Computed values

PET-OMAD-S (machine-learned potential) predicts that Ba$_2$Sb (space group Fm$\bar{3}$m) has a lowest zone-centre optic mode frequency (negative when imaginary) of 83.07 1/cm.
MACE-MPA-0 (machine-learned potential) gives CoFeEuP$_2$ (space group I$\bar{4}$m2) a formation enthalpy of -0.9 eV atom⁻¹.
r2SCAN+D3(BJ)-ATM predicts that AlInCdSe$_3$Te (space group P1) (ε_[100] = +3.6%, uniaxial) has an average high-frequency dielectric constant of 6.481 and a long-wavelength refractive index n$_∞$ averaged over polarisation directions of 2.546.
DFT (PBEsol) predicts that ScAgNa$_2$Cl$_6$ (space group R$\bar{3}$) has a formation enthalpy of -1.7 eV atom⁻¹.
hybrid DFT (HSE06) gives LuAcSe$_3$ (space group Cmcm) a volume per atom of 28 A^3/atom.
rev-vdW-DF2 predicts that BaMgTe2 (space group R3m) has an electron band mass of 0.70 m_e.
DFT (r2SCAN) gives Ag$_2$BaGeSSe$_3$ (space group P1) (+2% [100] uniaxial strain, lateral dimensions fixed) (remark: without LO-TO splitting) a highest phonon wavenumber at q = 0 (without LO–TO splitting) of 359 1/cm.
DFT (PBEsol) gives InAl3AsSb3 (space group R3m) a volume per atom of 29 A^3/atom.
DFT (PBEsol) predicts that Al$_4$W$_3$ (space group I4/mmm) (in the W$_3$Si$_4$ lattice) has a lowest zone-centre optic mode frequency (negative when imaginary) of 90.88 1/cm.
vdW-DF2 predicts that Sn$_2$ZrC$_3$ (space group Imm2) (remark: doubtful: it includes the strain energy of another functional's geometry) has a formation enthalpy of 0.5 eV atom⁻¹.
DFT (r2SCAN) predicts that Bi$_3$Pt$_2$Fe$_2$Zr$_4$Sb (space group C2) has a harmonic average of the effective mass of holes over crystal directions of 1.168 m_e.
As measured, unstrained MgSiN2 (wurtzite-derived orthorhombic, Pna21) has a highest zone-centre phonon of 1026 cm⁻¹ (powder, Raman). DFT (r2SCAN) gives beta-NaFeO2-type MgSiN$_2$ ((100) biaxial strain, ε = +0.75%) (remark: without LO-TO splitting) a highest phonon wavenumber at q = 0 (without LO–TO splitting) of 956 1/cm.